DFT results

Compound & Space group & Case & Functional & Remark & Result & measured \\
\hline
ZrAu & P4/nmm & - & PBEsol & - & average DOS within approximately ±0.4 eV of the Fermi level 0.539 states/eV per atom & - \\
SnZr$_3$SeTe$_7$ & Pm & - & r2SCAN+D3(BJ) & - & average DOS within approximately ±0.4 eV of the Fermi level 0.253 states/eV per atom & - \\
ScSbTe & P4/nmm & - & SevenNet-0 (machine-learned potential) & - & formation energy per atom -0.87 eV per atom & - \\
LaCuSnS$_3$ & Ama2 & - & HSE06 & - & calculated lowest direct bandgap 2.281 eV & - \\
Ta$_3$InB & Pm-3m & - & optB88-vdW & - & volume per atom 17.0 A^3/atom & - \\
SnVS$_3$Se & P3m1 & - & PBEsol+DMFT & - & calculated bandgap energy 0.00 eV & - \\
Ga$_3$BN$_3$As & P3m1 & - & HSE06 & - & lowest Γ-point phonon frequency excluding acoustic modes (imaginary reported as negative) 50.01 cm^-1 & - \\
BeSiP2 & Pna21 & - & HSE06 & without LO-TO splitting & highest optical phonon frequency at Γ 605 cm^-1 & - \\
Na3Sc2AlSb3H3 & R3 & - & PET-MAD-S 1.6+D3(BJ) (machine-learned potential) & - & volume per atom 21.7 A^3/atom & - \\
ordered V$_2$CS$_{0.5}$Se$_{0.5}$ & P-6m2 & - & PBEsol & - & lowest Γ-point phonon frequency excluding acoustic modes (imaginary reported as negative) 116.5 cm^-1; phonon resistivity ρ$_{ph}$ perpendicular to c at T = 300 K 35.54 uOhm cm; c-axis ρ$_e$-ph at 300 K 48.48 uOhm cm; electron-phonon coupling constant λ 0.544; electronic mean free path at T = 300 K 3.318 nm & - \\
ZrS3 & P21/m & - & rVV10 & without LO-TO splitting & highest optical phonon frequency at Γ 497 cm^-1 & highest zone-centre phonon 527 cm⁻¹ (monoclinic ZrS3 type, Raman spectroscopy) \\
Zr$_2$HfN & P6$_3$/mmc & - & PBEsol & - & volume per atom 17.4 A^3/atom & - \\
SiS$_2$ & Pna2$_1$ & +0.75% equibiaxial strain in (001) & r2SCAN & - & E$_{strain}$ 0.563 meV per atom; average in-plane stress (σ$_{xx}$ + σ$_{yy}$)/2 (tensile > 0) 0.532 GPa & - \\
GaPSSe$_3$ & P1 & - & PBEsol & - & static dielectric constant ε$_0$ 10.6 & - \\
Cs$_2$AgRhCl$_6$ & P-3m1 & - & PBEsol & - & electron effective mass m* 1.50 m_0 & - \\
ordered Na$_{0.5}$Li$_{0.5}$NbO$_2$ & P-6m2 & superlattice with 2/2 periodicity & r2SCAN & - & lattice thermal conductivity at 300 K, averaged over x, y and z 18.38 W m⁻¹ K⁻¹; lattice contribution to the thermal conductivity normal to the c axis at 300 K 25.24 W m⁻¹ K⁻¹; c-axis phonon thermal conductivity κ$_{ph}$ at T = 300 K 4.645 W m⁻¹ K⁻¹; Tr(κ$_L$)/3 at 300 K with zero isotopic mass variance 18.54 W m⁻¹ K⁻¹ & - \\
Mg$_5$Y & Cmmm & +1.2% shear deformation between [001] and [100] & PET-OMAD-S (machine-learned potential) & - & lowest Γ-point phonon frequency excluding acoustic modes (imaginary reported as negative) 135.7 cm^-1 & - \\
TlMgAlCl$_6$ & P312 & - & r2SCAN & doubtful & orientationally averaged effective hole mass (harmonic average) 0.759 m_0 & - \\
Sn2Cd3Se2Te3 & R3m & on the lattice of Sn2Ge3Se2Te3 & optB88-vdW & - & average DOS within approximately ±0.2 eV of the Fermi level 0.194 states/eV per atom & - \\
Cu$_2$ZnSiS$_2$Se$_2$ & Fmm2 & -1% equibiaxial strain in (001) & r2SCAN & - & lowest Γ-point phonon frequency excluding acoustic modes (imaginary reported as negative) 72.33 cm^-1 & - \\
TiTa2V3N6 & P3m1 & - & PBEsol & - & lowest Γ-point phonon frequency excluding acoustic modes (imaginary reported as negative) 78.48 cm^-1; phonon resistivity ρ$_{ph}$ perpendicular to c at T = 300 K 25.86 uOhm cm; c-axis ρ$_e$-ph at 300 K 230.8 uOhm cm; electron-phonon coupling constant λ 0.229; electronic mean free path at T = 300 K 11.82 nm & - \\
ordered Mg$_{0.2}$Hg$_{0.4}$Zn$_{0.4}$Te & I-4m2 & - & vdW-DF-C09 & - & orientationally averaged effective hole mass (harmonic average) 0.130 m_0 & - \\
Ba2CaSiO & C2/m & - & LDA & doubtful: it includes the strain energy of another functional's geometry & ΔE$_{mix}$ vs. Imma Ca$_3$SiO and Imma Ba$_3$SiO 69.60 meV per atom & - \\
BaMgZnAl & F-43m & external pressure of 1.5 GPa & LDA & - & volume per atom 23.2 A^3/atom & - \\